MgP₂H₄ (I4̄m2) by G₀W₀@r2SCAN, before the exciton -> one-shot GW bandgap before subtracting the exciton binding energy 5.61 eV
Cs₂SiS₃ (C2/m) by GGA-PBE -> enthalpy of formation -1.17 eV/atom
NiW₂C₂ (I4/mmm) by r2SCAN meta-GGA -> bulk modulus B0 278 GPa
MnSrGe (P4/nmm) by GGA-PBE -> mass per unit volume 5.00 g/cm³, E_compound − E_competing phases 79 meV/atom, E_coh 3.42 eV/atom, N(EF) 0.10 per eV per atom
C₃Sb (P3̄m1) by r2SCAN+rVV10 -> magnetization M 0.00 μB/atom
MnSbO₄ (I4₁md) by DFT-LDA -> volume per atom 10.3 Å3/atom
spinel CoCr2O4 (Fd-3m) by r2SCAN+U+rVV10 -> volume per atom 10.3 Å3/atom [lab value: volume = 10.34 Å³/atom (diffraction)]
TlSe-type InGaTe2 (I4/mcm) by rev-vdW-DF2 -> magnetization M 0.00 μB/atom
W₃P₂ (P4̄m2) by r2SCAN meta-GGA -> bulk modulus B0 270 GPa
PbYb₃O (Pm3̄m) by r2SCAN+rVV10 -> enthalpy of formation -1.76 eV/atom
TaRuP (P-62m) by r2SCAN meta-GGA -> enthalpy of formation -0.75 eV/atom
Sc2Pt2Sn (P3m1) by r2SCAN meta-GGA -> mass per unit volume 9.94 g/cm³, E_compound − E_competing phases 62 meV/atom, E_coh 5.67 eV/atom
Mn2Co2Ge (R-3m) by r2SCAN meta-GGA -> magnetization M 0.00 μB/atom
Pt₃Cs₂S₄ (Fmmm), start: r²SCAN by G₀W₀@r2SCAN -> minimum direct G0W0 band gap (r2SCAN starting point) 2.90 eV, ΔEg (direct minus fundamental, G0W0 from r²SCAN) 0.12 eV
TiCs₂I₂Br₄ (I4/mmm) by HSE06 hybrid DFT -> calculated band gap Eg 2.11 eV [lab value: TiCs2I2Br4 (phase not stated): band gap = 1.38 eV]
TcLi₅O₆ (C2/m) by r2SCAN meta-GGA -> partial charge on oxygen from Bader analysis -1.20 e